Computed values

| crystal | symmetry | case | method | remark | atomic volume [Å³ per atom] | experiment |
|---|---|---|---|---|---|---|
| ScNiAl₂ | Cmcm, No. 63 | +3.6% [100] uniaxial strain | revTPSS | - | 15.8 | - |
| MgMnCo₂ | R-3m, No. 166 | - | HSEsol | doubtful | 14.8 | - |
| YInCl₆ | C2/m, No. 12 | - | rev-vdW-DF2 | - | 28.1 | - |
| MnSe | R-3m, No. 166 | - | DFT-LDA | - | 18.1 | MnSe (P63mc): volume 24.70 Å³/atom (diffraction) |
| C₅H₄N₂O₃S₂ | P-1, No. 2 | 1.5 GPa | PET-MAD-S 1.6+D3(BJ) (machine-learned potential) | doubtful: it relaxed to a cell whose proportions differ from the given one's by over 8% | 10.1 | C5H4N2O3S2 (P-1) at ambient pressure: volume 11.38 Å³/atom (293 K, diffraction) |
| Nb₈Fe | Fmmm, No. 69 | 2 GPa | GFN1-xTB (tight binding) | - | 17.5 | - |
| ScAuLiAl | F-43m, No. 216 | - | DFT (PBEsol) | - | 16.1 | - |
| CTe2 | Cmce | at 0.5 GPa | r2SCAN+D4 | - | 32.5 | - |
| Cu₃InS₆ | Cmmm, No. 65 | - | MACE-MPA-0 (machine-learned potential) | doubtful: it relaxed to a cell whose proportions differ from the given one's by over 8% | 18.7 | - |
| C3H20N4S10 | Fmm2 | at 1 GPa | r2SCAN+rVV10 | - | 12.6 | - |
| Ba₂SrHf₃O₉ | P4/mmm, No. 123 | 1.5 GPa | DFT (PBEsol) | - | 14.1 | - |
| Mg3MoN3 | Cmcm | +0.8% biaxial strain in the (001) plane | r2SCAN-L | - | 11.5 | - |
| HgGeS | Pmn2₁, No. 31 | - | PET-OMAD-S (machine-learned potential) | - | 22.5 | - |
| Li₂Ta₂SeTe₃ | P3m1, No. 156 | - | SCAN | - | 21.1 | - |
| SrMnZnAs | P4/nmm, No. 129 | - | MACE-MPA-0 (machine-learned potential) | - | 21.0 | - |
| BaIrIn₂ | Cmcm, No. 63 | biaxially strained by +0.5% in the (001) plane | DFT (PBEsol) | - | 25.2 | unstrained BaIrIn2 (Cmcm): volume 25.71 Å³/atom (diffraction) |